{"compound": "Ge9Si2C", "space_group": "P3m1", "system": "neutral Ge vacancy (site 7 of 9), 48-atom cell", "method": "DFT-LDA", "DOS within ~0.4 eV of EF [states/eV per atom]": 0.138}
{"compound": "Sr₃Pt₄Al₄", "space_group": "I4̄2m", "system": "neutral Al antisite on the Pt site, supercell size: 33 atoms, reference: pure elements", "method": "GGA-PBEsol", "defect formation energy [eV]": 2.06}
{"compound": "Ti₂NbRu₆Al₃ (101̄0)", "space_group": "P3̄m1", "system": "thickness t = 7.4 Å", "method": "r²SCAN", "calculated bandgap energy [eV]": 0.00}
{"compound": "Ba₆Au₃Cu₉Zn₂As₁₀", "space_group": "P1", "system": "intermediate pair", "method": "r²SCAN", "closest separation of the Zn atom pair [Å]": 4.339}
{"compound": "BaTeSe₂", "space_group": "P4mm", "system": "Y at the Ba position, 1 out of 8", "method": "rev-vdW-DF2", "remark": "doubtful: the average over energy may be far from the value at the Fermi level itself, and can even change the other way", "DOS within ~0.4 eV of EF [states/eV per atom]": 0.244}
{"compound": "TiCrN", "space_group": "P4/nmm", "system": "neutral Ti-on-Cr antisite, 24-atom cell", "method": "DFT-LDA", "DOS within ~0.4 eV of EF [states/eV per atom]": 0.571}
{"compound": "Ni₃Au₃InSn₅", "space_group": "P3m1", "method": "AM05", "DOS within ~0.4 eV of EF [states/eV per atom]": 0.457}
{"compound": "ZrRh26", "space_group": "Fm-3m", "method": "rev-vdW-DF2", "DOS within ~0.4 eV of EF [states/eV per atom]": 1.345}
{"compound": "LaNb₂O₆", "space_group": "C2/m", "method": "r²SCAN", "cell volume per atom [Å³/atom]": 14.2}
{"compound": "Pb₃S₂Br₂", "system": "(001)-cut slab, ~8 Å thick, indexed on the ordered crystal's axes, outermost Br replaced by I", "method": "r²SCAN", "CBM depth below vacuum [eV]": 3.48}
{"compound": "Co₄Pt₃Ni (010)", "space_group": "Immm", "system": "thickness t = 3.7 Å", "method": "HSE", "DOS within ~0.2 eV of EF [states/eV per atom]": 0.292, "spin polarization P close to the Fermi level [%]": -35.13, "largest local magnetic moment (spin contribution) [μ_B]": 2.406}
{"compound": "BaAgBiTe3", "space_group": "P21/m", "system": "(010) surface, 4.5 Å film", "method": "HSE", "calculated minimum direct band gap [eV]": 2.033}
{"compound": "ordered InCl₀.₆I₀.₄ (100)", "space_group": "C2/m", "system": "thickness t = 19.0 Å", "method": "GGA-PBEsol", "CBM depth below vacuum [eV]": 3.67}
{"compound": "Pd₃Se₄", "space_group": "P1̄", "system": "I at the Se position (5-fold site), 1 out of 20", "method": "HSE", "DOS within ~0.4 eV of EF [states/eV per atom]": 0.379}
{"compound": "ZnAl₂GeN₄", "space_group": "I4̄2m", "system": "Si at the Ge position, 1 out of 5", "method": "r²SCAN", "length of lattice vector a [Å]": 4.451, "c lattice constant [Å]": 8.680, "average of the 4 shortest interatomic distances from the doping site [Å]": 1.761, "volume change per atom [%]": -1.003}
{"compound": "InTe", "space_group": "Fm-3m", "system": "Pt substituting for In, 1 in 16", "method": "vdW-DF-C09", "remark": "doubtful: it includes the strain energy of another functional's geometry", "substitution energy [eV]": 0.67}
{"compound": "anti-PbCl2-type dirubidium telluride (010)", "system": "thickness t = 5.5 Å", "method": "HSE", "calculated minimum direct band gap [eV]": 2.063}
{"compound": "ilmenite-type zinc metatitanate", "space_group": "R3̄", "system": "vanadium at the Zn position, V doping level: 25%", "method": "DFT-LDA", "total magnetization of the cell [μ_B]": 3, "largest local magnetic moment (spin contribution) [μ_B]": 2.578}
{"compound": "InSbSe", "space_group": "Cm", "system": "Te at the Se position (site 2 of 2), 1 out of 12", "method": "r²SCAN+D3(BJ)", "length of lattice vector a [Å]": 16.06, "unit-cell edge length b [Å]": 4.079, "c lattice constant [Å]": 6.853, "average of the 3 shortest interatomic distances from the doping site [Å]": 2.829, "volume change per atom [%]": 1.082}
{"compound": "SnHg3Se4", "space_group": "I-42m", "system": "Al substituting for Sn, 1 in 4", "method": "HSE", "substitution energy [eV]": -1.05}
{"compound": "SnCoGe (110)", "space_group": "F4̄3m", "system": "thickness t = 18.7 Å", "method": "optB88-vdW", "remark": "doubtful: the k-mesh, or the interpolation on it, may be too coarse", "DOS within ~0.2 eV of EF [states/eV per atom]": 0.626}
{"compound": "ordered WVS₂.₅Se₁.₅", "space_group": "P3m1", "system": "neutral vanadium vacancy (next to 6 S), supercell size: 36 atoms, reference: pure elements", "method": "r²SCAN", "remark": "doubtful: it includes the strain energy of another functional's geometry", "defect formation energy [eV]": 5.65}
{"compound": "ordered MoS₁.₅Se₀.₅", "space_group": "P6̄m2", "system": "I at the S position (site 3 of 3), 1 out of 18", "experimental value": "MoS1.5Se0.5 (alloy, P63/mmc): optical gap 1.79 eV (1 layer, photoluminescence)", "method": "HSE06+D3(BJ)", "calculated maximum gap around the Fermi energy [eV]": 0.787, "calculated E_gap (HOMO-LUMO) [eV]": 0.000}
{"compound": "LiLa₂FeO₆", "space_group": "R3̄", "system": "Br at the Li position, 1 out of 4", "method": "HSE", "remark": "not the ground state; doubtful", "calculated maximum gap around the Fermi energy [eV]": 1.694}
{"compound": "Ba2Sr2HfTiS8", "space_group": "Amm2", "method": "r²SCAN", "remark": "doubtful", "hole eff. mass (directional harmonic avg.) [m₀]": 0.903}
{"compound": "scandium sesquitelluride (010)", "space_group": "Immm", "system": "thickness t = 17.3 Å", "method": "r²SCAN+SOC", "remark": "doubtful: it includes the strain energy of another functional's geometry", "surface energy σ [J/m²]": 0.29}
{"compound": "La₃Pt₄Zn₄", "space_group": "C2/m", "system": "neutral La vacancy (12-fold site), supercell size: 33 atoms, reference: pure elements", "method": "GGA-PBEsol", "defect formation energy [eV]": 3.34}
{"compound": "Ag7Al", "space_group": "Pmmm", "system": "Pb substituting for Ag (site 3 of 4), 1 in 28", "method": "TM", "DOS within ~0.4 eV of EF [states/eV per atom]": 0.287}
{"compound": "La₃CoGa₃Sn₂ (101̄0)", "space_group": "P6̄2m", "system": "thickness t = 6.4 Å", "method": "GAM", "work function φ [eV]": 3.25}
{"compound": "NbNiAl₂", "space_group": "P4/mmm", "method": "SCAN+rVV10", "DOS within ~0.4 eV of EF [states/eV per atom]": 0.394}
{"compound": "L21 FeCo₂Ge", "system": "Pt at the Ge position, Pt doping level: 12.5%", "method": "PBEsol+DMFT", "largest local d moment surviving at long times in the paramagnet [μ_B]": 2.571, "maximum instantaneous local moment of a d shell [μ_B]": 2.767}
{"compound": "InCoF6", "space_group": "R-3", "system": "neutral In-on-Co antisite, 32-atom cell", "method": "r²SCAN", "spin polarization P close to the Fermi level [%]": -99.96, "total magnetization of the cell [μ_B]": 12, "largest local magnetic moment (spin contribution) [μ_B]": 3.219}